DFT results

DFT (LDA) gives MoAl4 (space group I4/m) an atomic volume of 15 Å³ per atom. PET-MAD-S 1.6 (machine-learned potential) predicts that Sr4SeTe3 (space group Cmmm) ([100] axis strained uniaxially by +2.4%) has an atomic volume of 36 Å³ per atom. DFT-PBEsol predicts that CScMo (space group P3m1) has an atomic volume of 14 Å³ per atom. LAK gives NbRuFeIn (space group F-43m) an atomic volume of 16 Å³ per atom. GFN1-xTB (tight binding) gives In5AlP5Sb (space group Pmm2) ([100] axis strained uniaxially by +2%) an atomic volume of 27 Å³ per atom. DFT-r2SCAN predicts that Zr3Pt2Ni (space group P21/m) has an atomic volume of 18 Å³ per atom. DFT-PBEsol predicts that SnTe (space group I4/mmm) has an atomic volume of 31 Å³ per atom. In experiments on SnTe (Fm-3m), the volume is 31.11 Å³/atom (diffraction). rVV10 gives Bi2GaSbTe6 (space group Cm) an atomic volume of 34 Å³ per atom. MACE-MPA-0 (machine-learned potential) gives BaRh2Sn (space group P6_3/mmc) an atomic volume of 25 Å³ per atom. DFT-PBEsol predicts that scheelite-type BaWO4 (space group I41/a) (+2% biaxial strain in the (100) plane) has an atomic volume of 17 Å³ per atom. PET-OMat-S (machine-learned potential) predicts that MnCoPd2Ni8 (space group P-1) (biaxial ε∥ = +2.4%, (001) plane) has an atomic volume of 12 Å³ per atom. MEAM (force field) gives Mn3Fe2Ni2 (space group Imm2) (under an applied pressure of 10 GPa) an atomic volume of 11 Å³ per atom. r2SCAN+rVV10 gives Cd2ZnTe3 (space group Immm) an atomic volume of 26 Å³ per atom. DFT-PBEsol predicts that Bi2Ge2O7 (space group Fd-3m) has an atomic volume of 12 Å³ per atom. SCAN gives LuTaO4 (space group I4_1/amd) an atomic volume of 14 Å³ per atom. As measured, LuTaO4 (P2/c) has a volume of 11.92 Å³/atom (diffraction). DFT-PBEsol predicts that InPbSb (space group P6_3mc) (biaxial ε∥ = +3%, (0001) plane) has an atomic volume of 31 Å³ per atom. DFT-PBEsol gives Sc2V2AsP3O16 (space group Cm) (NM calculation) an atomic volume of 11 Å³ per atom. PET-OMat-S (machine-learned potential) gives HgBe7S6Se2 (space group P3m1) an atomic volume of 16 Å³ per atom. DFT-PBEsol predicts that CdGa2AsPO7 (space group R3) has an atomic volume of 15 Å³ per atom. DFT (LDA) gives 3R-TaSe2 an atomic volume of 21 Å³ per atom. In the lab, TaSe2 (P63/mmc) shows a volume of 21.58 Å³/atom (diffraction). PET-OMAD-S (machine-learned potential) predicts that Ca6MoWO12 (space group R-3) ([11-20] axis strained uniaxially by +3%) has an atomic volume of 14 Å³ per atom. GFN1-xTB (tight binding) gives Pt7Cu (space group Fm-3m) an atomic volume of 17 Å³ per atom. As measured, it has a volume of 14.77 Å³/atom (diffraction). AM05 predicts that Cr3Si-type Nb3Al (under an applied pressure of 1.5 GPa) has an atomic volume of 17 Å³ per atom. r2SCAN+rVV10 gives A7 P (space group R-3m) (-1% biaxial strain in the (0001) plane) an atomic volume of 16 Å³ per atom. As measured, unstrained P (Cmce) has a volume of 19.03 Å³/atom (293 K, diffraction).